First-principles data

r²SCAN run on ScNi6P4 [P-6m2] finished: phonon-induced electrical resistivity parallel to the basal plane at room temperature = 42.68 μΩ cm, phonon-induced electrical resistivity in the c direction at room temperature = 25.28 μΩ cm, λ = 0.318, electronic mean free path at room temperature = 5.271 nm
GGA-PBEsol run on TiGeO4 [I-4m2] (remark: doubtful) finished: conduction-band effective mass = 1.03 m_e
rMGGAC run on PbMgC2O6 [R-3], on the lattice of BaMgC2O6 finished: calculated VBM–CBM gap = 4.7 eV
OFR2 run on CdSnAsSb [R3m], +4.5% uniaxial strain along [0001] finished: calculated VBM–CBM gap = 0.0 eV
PET-OMat-S (machine-learned potential) run on Na2CuNbS4 [I-42m] finished: V/N = 24 Å3/atom
PET-MAD-S 1.6 (machine-learned potential) run on NaFeS3 [R-3] (remark: doubtful: it relaxed to a cell whose proportions differ from the given one's by over 8%) finished: lowest q = 0 optical phonon frequency ν_opt (minus sign if imaginary) = 52.11 cm-1
HSE run on CdSnP2 [I-42d], on the lattice of ZnSnP2 finished: calculated VBM–CBM gap = 1.9 eV; vs observed: unstrained CdSnP2 (chalcopyrite, I-42d): band gap = 1.17 eV
PET-OMat-S+D3(BJ) (machine-learned potential) run on Al4PAsSb2 [R3m] finished: formation energy from the elements = -0.2 eV/atom
DFT-LDA run on LuRu2Ga2B [P4/mmm] finished: V/N = 15 Å3/atom
HSE run on Ta2AlC [R-3m] (remark: without LO-TO splitting) finished: highest-frequency Γ mode without LO–TO splitting = 713 cm-1
HSE run on TaNi2Cu [Pmmm], on the lattice of TaPt2Cu finished: near-Fermi-level density of states (DOS, window half-width ≈ 0.2 eV) = 0.552 states/eV per atom, average electron speed at the Fermi level = 4.901 10⁵ m/s
SevenNet-0 (machine-learned potential) run on Zr4GaO2S [P-6m2] finished: modulus of rigidity (Hill average) = 28.29 GPa, Young's modulus (Voigt–Reuss–Hill average) = 79.59 GPa, c11 = 194.3 GPa, c12 = 150.0 GPa, c13 = 104.0 GPa, c33 = 184.4 GPa
HSE run on Nb2AsP [Pc] finished: calculated VBM–CBM gap = 0.0 eV
GGA-PBEsol run on La4Pt [P2/m] finished: incompressibility = 28 GPa
HSEsol+SOC run on PtPd2In3 [P4/mmm] finished: calculated VBM–CBM gap = 0.0 eV
GGA-PBEsol run on Cd5STe4 [I-4m2] (remark: without LO-TO splitting) finished: highest-frequency Γ mode without LO–TO splitting = 231 cm-1
GAM run on Cu2TlAlSeS3 [P1] finished: V/N = 23 Å3/atom
SOGGA run on Hg3CdSe2Te2 [Pmm2] finished: formation energy from the elements = -0.2 eV/atom
DFT-LDA run on Hf2Al [I4/mmm] finished: lowest q = 0 optical phonon frequency ν_opt (minus sign if imaginary) = 127.0 cm-1
vdW-DF3-opt2 run on NaLa2CsTe4 [P2/m] finished: V/N = 39 Å3/atom
GW (G0W0 from HSE06) run on La2ZnPtO6 [R-3] finished: calculated minimum direct band gap = 4.107 eV
r²SCAN run on InGa3Al2N6 [Cm] finished: conduction-band effective mass = 0.20 m_e
GFN1-xTB (tight binding) run on B2NP [Pmn21] finished: hole eff. mass (directional harmonic avg.) = 0.407 m_e, modulus of rigidity (Hill average) = 187.8 GPa, Young's modulus (Voigt–Reuss–Hill average) = 442.8 GPa, Poisson's ratio (Hill) = 0.179, Vickers hardness (empirical model) = 28.36 GPa
HISS run on LiZn2InSe4 [I-42m] finished: ΘD (elastic) = 251.1 K
HISS run on kesterite Ag2ZnSiS4, +1.6% uniaxial strain along [110] finished: calculated VBM–CBM gap = 3.4 eV; vs observed: unstrained Ag2ZnSiS4 (monoclinic, Pc): band gap = 3.28 eV (direct)
GGA-PBEsol run on MoPtNi2 [Pmm2] finished: total-energy difference E − E_I-4m2 = 57.89 meV/atom, Poisson's ratio (Hill) = 0.310, polycrystalline longitudinal sound velocity = 5.623 km/s, transverse elastic wave velocity in the polycrystal = 2.953 km/s, ΘD (elastic) = 420.6 K
HISS run on Y3SeS2 [P-3m1] finished: calculated VBM–CBM gap = 0.0 eV
WC run on MAX-phase V2CGe, at 3 GPa finished: V/N = 11 Å3/atom
r²SCAN run on YScAs2 [R-3m], on the lattice of YScSb2 finished: calculated VBM–CBM gap = 0.0 eV
HSE run on Ba2ScSbO6 [Fm-3m], +2.25% biaxial strain in the (001) plane finished: calculated VBM–CBM gap = 5.0 eV; vs observed: unstrained Ba2ScSbO6 (Fm-3m): band gap = 4.2 eV (powder, diffuse reflectance)
r2SCAN+rVV10 run on ilmenite-type MnNiO3 [R-3], -2% biaxial strain in the (0001) plane finished: maximum atom-resolved spin moment = 2.502 μB; vs observed: unstrained MnNiO3 (R-3): ordered moment = 2.2 μB (for Mn, neutron diffraction)
TM run on aluminium niobate [Cmmm] finished: formation energy from the elements = -2.9 eV/atom